{"compound": "Bi2Si3O9", "space_group": "P6_3/m", "system": "Y substituting for Bi (Y(Bi)), 1 of 4 replaced", "method": "AM05", "remark": "doubtful: it includes the strain energy of another functional's geometry", "ΔE_sub [eV]": -5.57}
{"compound": "Pd3Cu13", "space_group": "Amm2", "system": "neutral Pd monovacancy (V(Pd)) (next to 11 Cu and 1 Pd), palladium-rich, 32 atoms/cell", "method": "r2SCAN+rVV10", "formation energy [eV]": 1.79}
{"compound": "Mg2HgZnS4", "space_group": "P3m1", "system": "(11-20) surface, film thickness 4.0 Å", "method": "PET-MAD-S 1.6+D3(BJ) (machine-learned potential)", "surface energy per unit area [J/m^2]": 0.43}
{"compound": "Ca3Au9Sn2", "space_group": "C2/m", "method": "DFT-r2SCAN", "average DOS within approximately ±0.4 eV of the Fermi level [states/eV per atom]": 0.351}
{"compound": "Ba2Se3S", "space_group": "P1", "system": "N substituting for S (N(S)), 16.7% N substitution", "method": "DFT-r2SCAN", "theoretical largest energy gap near the Fermi level [eV]": 0.787, "theoretical E_LUMO − E_HOMO [eV]": 0.787}
{"compound": "LiH2SeI", "space_group": "Pmma", "system": "Cl substituting for Se (Cl(Se)), 1 of 8 replaced", "method": "DFT-PBEsol", "unit cell dimension a [angstrom]": 7.417, "b [angstrom]": 4.231, "c [angstrom]": 6.488, "⟨d⟩ from the doped site to its 2 NNs [angstrom]": 2.268, "atomic volume change ΔΩ/Ω_0 [%]": 0.905}
{"compound": "MgPdNiIn", "space_group": "F-43m", "method": "DFT (LDA)", "average DOS within approximately ±0.4 eV of the Fermi level [states/eV per atom]": 0.503}
{"compound": "rutile HfO2", "system": "neutral Hf monovacancy (V(Hf)), 24-atom simulation cell", "method": "DFT-PBEsol", "remark": "doubtful: two programs disagree under PBEsol", "net spin magnetization integrated over the cell [μ_B]": 3.968, "maximum site-projected spin moment [μ_B]": 0.605}
{"compound": "Mg5MnS6", "space_group": "C2/m", "system": "Se substituting for S (site 1 of 2), 4.17% Se", "method": "DFT-PBEsol", "net spin magnetization integrated over the cell [μ_B]": 20, "maximum site-projected spin moment [μ_B]": 4.332}
{"compound": "TaFeSi", "space_group": "Pnma", "method": "PBEsol+SOC", "average DOS within approximately ±0.4 eV of the Fermi level [states/eV per atom]": 0.729}
{"compound": "InGa7Te4S4", "space_group": "P31m", "method": "rVV10", "unit cell dimension a [angstrom]": 6.843, "c [angstrom]": 32.66}
{"compound": "Ca3Ir2B", "space_group": "C2/c", "system": "(100) surface, film thickness 13.4 Å", "method": "DFT-HSE06", "average DOS within approximately ±0.2 eV of the Fermi level [states/eV per atom]": 0.371}
{"compound": "PuSb2", "space_group": "Cmce", "system": "(110) surface, 8.6 Å film", "method": "DFT-r2SCAN", "remark": "doubtful: it includes the strain energy of another functional's geometry", "surface energy per unit area [J/m^2]": 0.46}
{"compound": "pyrite-type PdN2", "space_group": "Pa-3", "system": "Zr substituting for Pd, 1 in 16", "method": "DFT-PBEsol", "theoretical E_LUMO − E_HOMO [eV]": 0.000}
{"compound": "beta-KBH4", "method": "MACE-MPA-0 (machine-learned potential)", "V/N [Å³ per atom]": 12.3, "measured": "volume = 12.01 Å³/atom (diffraction)"}
{"compound": "CsK2Cl3", "space_group": "Immm", "method": "r2SCAN+SOC", "remark": "doubtful", "harmonic average of the effective mass of holes over crystal directions [mₑ]": 1.712}
{"compound": "CsNa2H3", "space_group": "Immm", "system": "Ca substituting for Na, 1 in 18", "method": "DFT-HSE06", "theoretical largest energy gap near the Fermi level [eV]": 3.354, "net spin magnetization integrated over the cell [μ_B]": 1, "maximum site-projected spin moment [μ_B]": 0.077}
{"compound": "La3Cr2N6", "space_group": "I4/mmm", "method": "DFT-PBEsol", "V/N [Å³ per atom]": 13.0}
{"compound": "Co2N", "space_group": "P-31m", "system": "(11-20) surface, film thickness 9.3 Å", "method": "DFT-PBEsol", "magnetic moment per atom [μ_B/atom]": 0.18}
{"compound": "OsAl", "system": "film, in (110) orientation,, about 11 Å thick, with ruthenium in place of the outermost osmium", "method": "DFT-PBEsol", "average nearest-neighbor distance [angstrom]": 2.566, "thickness d from the bottommost to the topmost atom [angstrom]": 8.463, "nearest-neighbor distance between a substituted site and the rest of the film [angstrom]": 2.539}
{"compound": "Y3AsS2", "space_group": "Immm", "system": "(100) surface, film thickness 7.9 Å", "method": "r2SCAN+rVV10", "workfunction [eV]": 2.93}
{"compound": "Cs5HBr4", "space_group": "I4/mmm", "method": "DFT-HSE06", "unit cell dimension a [angstrom]": 5.140, "c [angstrom]": 35.96, "crystal density [g/cm3]": 3.444, "average nearest-neighbor distance [angstrom]": 3.523, "minimum interatomic distance [angstrom]": 3.367}
{"compound": "Sc4RhPd2Au", "space_group": "R-3m", "method": "DFT-r2SCAN", "average DOS within approximately ±0.2 eV of the Fermi level [states/eV per atom]": 0.585}
{"compound": "NaO", "space_group": "Immm", "method": "DFT-PBEsol", "V/N [Å³ per atom]": 13.1, "measured": "NaO (P-62m): volume = 12.40 Å³/atom (diffraction)"}